Computed values

Calculations on ordered MnSi0.5Ge0.5 (space group P2_1) with PET-OMat-S (machine-learned potential) (remark: without LO-TO splitting) yield a top zone-centre optical mode of 404 cm⁻¹.

With DFT-r2SCAN, we obtain for Al-site Ga (site 3 of 3) in Al3BAs4 (space group R3m) (1-in-12 replacement) a lattice parameter a of 3.868 angstrom, a lattice constant c of 38.28 angstrom, a mean dopant–neighbour distance over the 4 closest atoms of 2.421 angstrom and a volume change per atom of -0.067 %.

Experiment gives CaSi2 (P-3m1) a = 3.85, c = 5.2 Å (diffraction). Experiment gives CaSi2 (C12, R-3m) a density of 2.5 g/cm³. With DFT-PBE, we obtain for EuGe2-type CaSi2 (space group P-3m1) a lattice parameter a of 3.890 angstrom, a lattice constant c of 4.927 angstrom, a ρ_calc of 2.476 g/cm^3, a mean NN distance of 2.612 angstrom and a shortest interatomic distance d_min of 2.401 angstrom.

With DFT-PBEsol, we obtain for lanthanum copper silicide (LaCuSi) (space group P6_3/mmc) a near-Fermi-level density of states (DOS, window half-width ≈ 0.4 eV) of 0.618 states/eV per atom.

Calculations on the (001) surface plane of α-PbO2-type germania (thickness t = 9.6 Å) with HSE06@PBE yield an E_vac − E_VBM of 8.9 eV.

Calculations on neutral antisite S on the Mo sublattice in MoReS2Te2 (space group Imm2) (supercell of 24 atoms) with r2SCAN+SOC yield a near-Fermi-level density of states (DOS, window half-width ≈ 0.4 eV) of 0.387 states/eV per atom.

With DFT (LDA), we obtain for the (100) surface plane of Nb-Ti compound NbTi (space group Cmmm) (thickness t = 4.8 Å) an electron work function of 3.2 eV.

With DFT-PBE, we obtain for Na-site Cd (site 1 of 4) in Na6Cl5Br (space group P2/m) (1-in-12 replacement) a lattice parameter a of 5.804 angstrom, a b lattice parameter of 5.805 angstrom, a lattice constant c of 9.161 angstrom, a mean dopant–neighbour distance over the 6 closest atoms of 2.992 angstrom and a volume change per atom of 2.305 %.

Calculations on Na-site Sr (site 1 of 2) in Na3PaF8 (sodium octafluoroprotactinate(V)) (space group I4/mmm) (1-in-6 replacement) with DFT-PBEsol yield a total spin magnetic moment of the cell of 1 μ_B and a highest spin magnetic moment among all atomic sites of 0.419 μ_B.

Calculations on C-site N (site 2 of 5) in Sn6C5Ge (space group P3m1) (dopant: N, 6.67%) with rev-vdW-DF2 (remark: doubtful: the average over energy may be far from the value at the Fermi level itself, and can even change the other way) yield a near-Fermi-level density of states (DOS, window half-width ≈ 0.4 eV) of 0.222 states/eV per atom.

With HSE03, we obtain for a sheet of GeSb2Se4 (space group R3m) (1 layer) (remark: doubtful) an E_vac − E_VBM of 5.0 eV.

Calculations on C-site P (next to 4 Hf and 2 Ta) in hafnium tantalum carbide (HfTa2C3) (space group I4/mmm) (1-in-15 replacement) with DFT-PBE (remark: doubtful: it includes the strain energy of another functional's geometry) yield a substitution energy E_sub of 1.9 eV.